Calculated properties

Q: What does SevenNet-0 (machine-learned potential) give for MgCdZn2O4 (space group R3m)?
A: The volume is 13.5 Å³ per atom.

Q: What does EAM (force field) give for PtNiAgCu5 (space group Pmm2) (+0.75% uniaxial strain along [001])?
A: The volume is 12.6 Å³ per atom.

Q: What does GGA-PBEsol give for GaAlN2 (space group R3m) (-1.5% uniaxial strain along [11-20])?
A: The volume is 10.8 Å³ per atom.

Q: What does r²SCAN give for cubic perovskite calcium stannate (space group Pm-3m)?
A: The volume is 13.0 Å³ per atom.
In experiments on it, the volume is 10.97 Å³/atom (diffraction).

Task: estimate the r²SCAN result for CdHg2STe2 (space group P3m1).
Answer: volume 32.2 Å³ per atom

Q: What does PET-OMat-S (machine-learned potential) give for HfVTi2O8 (space group Cmm2)?
A: The volume is 11.1 Å³ per atom.

Q: What does revPBE give for NiSbSe4 (space group P2/m) (+1.5% biaxial strain in the (001) plane)?
A: The volume is 23.6 Å³ per atom.

Task: estimate the MACE-MPA-0 (machine-learned potential) result for Al2InGaO6 (space group R3).
Answer: volume 10.1 Å³ per atom

Q: What does Stillinger-Weber (force field) give for Hg8S5Se3 (space group P3m1)?
A: The volume is 26.2 Å³ per atom.

Q: What does PBE+D3 give for layered hexagonal aluminum nitride?
A: The volume is 9.8 Å³ per atom.
When AlN (P63mc) is measured, the volume is 10.43 Å³/atom (diffraction).

Q: What does SevenNet-l3i5 (machine-learned potential) give for Ni3Cu3InBi (space group Pm) (+1% biaxial strain in the (001) plane) (remark: doubtful: it relaxed to a cell whose proportions differ from the given one's by over 8%)?
A: The volume is 14.7 Å³ per atom.

Q: What does MEAM (force field) give for fcc copper?
A: The volume is 11.8 Å³ per atom.
In experiments on it, the volume is 11.81 Å³/atom (diffraction).

Task: estimate the PET-OMat-S (machine-learned potential) result for CoAuGe2 (space group Pmn2_1) (-3% uniaxial strain along [100]).
Answer: volume 15.9 Å³ per atom

Task: estimate the PBE+D3(BJ) result for 4H-SnS2 (space group P63mc).
Answer: volume 22.5 Å³ per atom

Q: What does SCAN give for B2 ScMg?
A: The volume is 23.2 Å³ per atom.

Q: What does rigid-ion Morse (force field) give for BaTiO3 (space group Amm2) (remark: doubtful)?
A: The volume is 12.8 Å³ per atom.
Experimentally, it has a volume of 12.87 Å³/atom (diffraction).

Q: What does PET-OMat-S (machine-learned potential) give for IrNiGe2 (space group Pmn2_1) (+2% biaxial strain in the (001) plane)?
A: The volume is 15.2 Å³ per atom.

Q: What does GGA-PBEsol give for MgPbHfTiO6 (space group Amm2) (at 6 GPa)?
A: The volume is 12.8 Å³ per atom.

Q: What does PBE+D3(BJ) give for ZrTiSn2S8 (space group P2/m) (+0.8% biaxial strain in the (001) plane)?
A: The volume is 21.6 Å³ per atom.

Task: estimate the LDA result for GeHfO4 (space group F-43m).
Answer: volume 24.7 Å³ per atom
As measured, GeHfO4 (I41/a) has a volume of 10.34 Å³/atom (diffraction).

Task: estimate the GGA-PBEsol result for PbBiSbTe4 (space group I-4m2).
Answer: volume 34.4 Å³ per atom

Q: What does rev-vdW-DF2 give for α-germanium selenide?
A: The volume is 23.6 Å³ per atom.
Measurements on GeSe (Pnma) find a volume of 22.57 Å³/atom (diffraction).

Q: What does PET-OMat-S (machine-learned potential) give for MnFe2PtPd8 (space group Pmm2)?
A: The volume is 14.8 Å³ per atom.

Task: estimate the GGA-PBE result for InAlN2O8 (space group C2).
Answer: volume 11.7 Å³ per atom